BaIrSi (No. 129) was studied in optB86b-vdW, where its formation energy per atom equals -0.73 eV/atom.

ReCo₂B₄ (No. 71) was studied in r²SCAN, where its formation energy per atom equals -0.12 eV/atom.

Within r2SCAN+rVV10, Dy₂GaSn (No. 11) is found to have a formation energy per atom of -0.84 eV/atom.

Within r²SCAN, Y₃Sn (No. 86) is found to have a formation energy per atom of -0.53 eV/atom.

Experiment gives Ti2Ag (I4/mmm) a formation enthalpy of -6.901 kJ/mol (powder, direct synthesis calorimetry). Within r²SCAN, Ti₂Ag (No. 139) is found to have a formation energy per atom of -0.04 eV/atom.

Within r²SCAN, SrPtIn2 (Cmcm) is found to have a formation energy per atom of -0.80 eV/atom.

Within r²SCAN, CsNa2Be6(BO3)5 (C2) is found to have a formation energy per atom of -2.71 eV/atom.

Within r²SCAN, Mg₂Ag (No. 139) is found to have a formation energy per atom of -0.15 eV/atom.